compound, symmetry, system, theory, remark, result, expt.
InGa2AlO6, R3, "neutral In-site vacancy (V(In)), 40-atom supercell, referenced to the pure elements", GGA-PBEsol, -, formation energy 8.02 eV, -
TaGeSi, Fdd2, "(010) surface, 4.4 Å film", DFT-LDA, -, work function 4.46 eV, -
Zr2InN, P63/mmc, "Hf substituting for Zr, 1 in 16", r²SCAN, -, substitution energy 0.12 eV, -
GaAl5N6, P31m, "(10-10) slab, 4.7-Å-thick slab", GGA-PBE, -, ionization energy 5.40 eV, -
baddeleyite-type titanium dioxide, P21/c, "(001) slab, 10.0-Å-thick slab", GGA-PBE, -, electron affinity 4.93 eV, TiO2 (phase not stated): electron affinity = 4.1 eV
Pt, Fm-3m, -, DFT-LDA, doubtful, density of states within about 0.4 eV of the Fermi level 1.560 states/eV per atom, -
rock-salt zirconium nitride, -, "(110) slab, 11.2-Å-thick slab", GGA-PBEsol, -, density of states within about 0.2 eV of the Fermi level 0.405 states/eV per atom, -
bcc iron, -, "(111) slab, 12.1-Å-thick slab", GGA-PBE, -, work function 3.95 eV, work function = 4.81 eV ((111) face)